DFT results

We ran r²SCAN on Rb2Na(SO3)(OH)3 (space group R3) (no spin) and found that its average volume per atom is 11.8 Å3/atom. When LuHf7O16 (space group Fm-3m) is calculated with r2SCAN0, the average volume per atom is 10.8 Å3/atom. We ran r²SCAN on ZrCu (space group P2₁/m) and found that its average volume per atom is 17.4 Å3/atom. When ThCoSi₂ (space group Cmcm) is calculated with r²SCAN, the average volume per atom is 17.2 Å3/atom. When LiV₈O₁₄ (space group Pm) is calculated with r²SCAN, the average volume per atom is 10.3 Å3/atom. When Y₄PbS₂ (space group Cmcm) is calculated with r2SCAN+rVV10, the average volume per atom is 25.0 Å3/atom. When La₂Ni₄Ge₃As (space group P4mm) is calculated with r²SCAN, the average volume per atom is 17.3 Å3/atom. We ran r²SCAN on La₃Zn₃Si₂ (space group Cmcm) and found that its average volume per atom is 23.0 Å3/atom. We ran r²SCAN on Yb₂Zn₁₇ (space group R3̄m) and found that its average volume per atom is 15.5 Å3/atom. In experiments on it, the volume is 16.38 Å³/atom (diffraction). We ran HSE on CuCdGaS₃ (space group Cm) and found that its average volume per atom is 21.0 Å3/atom. We ran r2SCAN+rVV10 on Ba₃Bi₅ (space group Fdd2) and found that its average volume per atom is 38.7 Å3/atom. When PrRhBr (space group P3̄m1) is calculated with r2SCAN+rVV10, the average volume per atom is 27.9 Å3/atom. When B2 RuGa is calculated with r2SCAN+rVV10, the average volume per atom is 13.4 Å3/atom. In experiments on it, the volume is 13.64 Å³/atom (diffraction). We ran r2SCAN+rVV10 on ScNbN2 (space group P4/mmm) and found that its average volume per atom is 10.8 Å3/atom. When CePa₂O₇ (space group R3̄m) is calculated with HSE, the average volume per atom is 13.3 Å3/atom. When Mg₁₂Cd₄Te₁₅Se (space group R3m) is calculated with HSEsol, the average volume per atom is 32.9 Å3/atom. We ran r²SCAN on LaNi₅Ge₃ (space group Cmcm) and found that its average volume per atom is 14.8 Å3/atom. When Hf₃TiO₈ (space group I4̄2m) is calculated with r2SCAN+rVV10, the average volume per atom is 10.8 Å3/atom. We ran r2SCAN+rVV10 on IrO2 (space group P42/mnm) and found that its average volume per atom is 10.5 Å3/atom. Experimentally, it has a volume of 10.68 Å³/atom (diffraction). When Bi₁₅GaO₂₄ (space group P1) is calculated with r2SCANh, the average volume per atom is 18.1 Å3/atom. When YCuGe (space group P63/mmc) is calculated with r²SCAN, the average volume per atom is 19.1 Å3/atom. We ran r²SCAN on ScHf3Zr2 (space group P-62m) and found that its average volume per atom is 22.9 Å3/atom. When NiIr₂F₉ (space group P321) is calculated with r²SCAN, the average volume per atom is 12.8 Å3/atom. When Na₂SO₃ (space group P3̄) (without spin polarization) is calculated with r²SCAN, the average volume per atom is 13.0 Å3/atom. In experiments on Na2SO3 (P-3), the volume is 13.10 Å³/atom (diffraction).